At the PET-OMat-S+D3(BJ) (machine-learned potential) level, InAl2N3 (space group Cm) shows a mean atomic volume of 12.0 A^3/atom.
According to DFT (PBEsol), CsCl-type ScCu has a mean atomic volume of 16.6 A^3/atom. In experiments on it, the volume is 17.26 Å³/atom (diffraction).
At the PET-OMAD-S (machine-learned potential) level, monoclinic RuPdNi2Si4 (space group Pm, #6) shows a mean atomic volume of 12.9 A^3/atom.
According to MACE-MPA-0 (machine-learned potential), monoclinic Y2Sc3N5 (space group C2/m, #12) has a mean atomic volume of 12.9 A^3/atom.
According to DFT (PBE), cubic SrRuSe3 (space group Pm-3m, #221) has a mean atomic volume of 24.7 A^3/atom.
At the r2SCAN meta-GGA level, monoclinic AlW2Mo3 (space group Pm, #6) (ε_biax = +1% in the (100) plane) shows a mean atomic volume of 15.8 A^3/atom.
At the DFT (PBE) level, tetragonal ZrPbS (space group P4/nmm, #129) (ε_biax = -3% in the (001) plane) shows a mean atomic volume of 21.7 A^3/atom.
At the PET-OMat-S (machine-learned potential) level, cubic NbCo2 (space group Fd-3m, #227) (ε_biax = -0.5% in the (111) plane) shows a mean atomic volume of 12.6 A^3/atom. Experimentally, unstrained NbCo2 (Fd-3m) has a volume of 12.95 Å³/atom (diffraction).
At the PET-OMat-S (machine-learned potential) level, nitratine (nitrate of soda) shows a mean atomic volume of 13.0 A^3/atom. Experiment gives it a volume of 12.50 Å³/atom (diffraction).
According to DFT (PBEsol), In2Al3As5 (space group R3m) (-3% biaxial strain in the (0001) plane) has a mean atomic volume of 23.9 A^3/atom.
At the PET-OMat-S (machine-learned potential) level, orthorhombic Co3Ru2PtSi3 (space group Amm2, #38) shows a mean atomic volume of 13.2 A^3/atom.
At the DFT-LDA level, rhombohedral InGaSeTe (space group R3m, #160) (ε_biax = -1.5% in the (0001) plane) shows a mean atomic volume of 27.6 A^3/atom.
According to PET-OMat-S (machine-learned potential), Si3P4 (space group P63/m) (at 2 GPa) has a mean atomic volume of 21.2 A^3/atom.
According to r2SCAN meta-GGA, Au2Bi (space group P63/mmc) (at 0.5 GPa) has a mean atomic volume of 21.8 A^3/atom. In the lab, Au2Bi (Fd-3m) at ambient pressure shows a volume of 20.87 Å³/atom (diffraction).
According to r2SCAN meta-GGA, orthorhombic Sn4GeSi3 (space group Pmm2, #25) (ε_biax = -2.4% in the (010) plane) has a mean atomic volume of 26.5 A^3/atom.
At the DFT (PBEsol) level, monoclinic In3BN4 (space group Pm, #6) shows a mean atomic volume of 12.8 A^3/atom.
According to DFT (PBE), orthorhombic NiPt3Pd2Au2 (space group Fmm2, #42) (ε_biax = +0.75% in the (010) plane) has a mean atomic volume of 15.8 A^3/atom.
According to DFT-LDA, orthorhombic W3VS8 (space group Imm2, #44) (under uniaxial strain of +0.5% in the [100] direction) has a mean atomic volume of 16.6 A^3/atom.
At the PET-OMat-S+D3(BJ) (machine-learned potential) level, double perovskite Ba2ScNbO6 (space group Fm-3m, #225) (ε_biax = -0.8% in the (001) plane) shows a mean atomic volume of 14.0 A^3/atom.
At the DFT (PBE) level, beta-GaAlO3 (space group C2/m, #12) (ε_biax = -1.2% in the (010) plane) shows a mean atomic volume of 10.0 A^3/atom.
At the PBE+D3(BJ) level, Hf4S7Se (space group P3m1) shows a mean atomic volume of 22.0 A^3/atom.
At the PET-OMat-S (machine-learned potential) level, cubic WAl2 (space group Fm-3m, #225) shows a mean atomic volume of 18.9 A^3/atom.
According to SevenNet-l3i5 (machine-learned potential), tetragonal CsKHCl (space group P4mm, #99) has a mean atomic volume of 34.1 A^3/atom.
At the DFT (PBEsol) level, monoclinic RhPtNi3Al10 (space group Pm, #6) shows a mean atomic volume of 15.7 A^3/atom.
According to MACE-MPA-0 (machine-learned potential), trigonal Zn6S5Te (space group P3m1, #156) has a mean atomic volume of 21.6 A^3/atom.
At the PET-OMat-S (machine-learned potential) level, cubic BiRuO3 (space group Pm-3m, #221) shows a mean atomic volume of 12.6 A^3/atom.
According to DFT-LDA, monoclinic Ge5SSe2Te2 (space group Cm, #8) (ε_biax = -1.5% in the (001) plane) has a mean atomic volume of 22.4 A^3/atom.
At the PBE+D3(BJ) level, rhombohedral MoSeTe (space group R3m, #160) (ε_biax = +1.2% in the (0001) plane) shows a mean atomic volume of 22.0 A^3/atom.
At the RPBE level, monoclinic ZrNb3Si4 (space group Pm, #6) shows a mean atomic volume of 16.3 A^3/atom.
According to PBE+D3(BJ), trigonal TaReS2Te2 (space group P3m1, #156) (ε_biax = +1.5% in the (0001) plane) has a mean atomic volume of 21.3 A^3/atom.
At the DFT (PBEsol) level, rhombohedral Ga2AlInO6 (space group R3, #146) shows a mean atomic volume of 10.1 A^3/atom.
At the DFT (PBE) level, marcasite-type OsAs2 (ε_biax = +0.5% in the (010) plane) shows a mean atomic volume of 17.5 A^3/atom. Measurements on unstrained OsAs2 (Pnnm) find a volume of 16.82 Å³/atom (diffraction).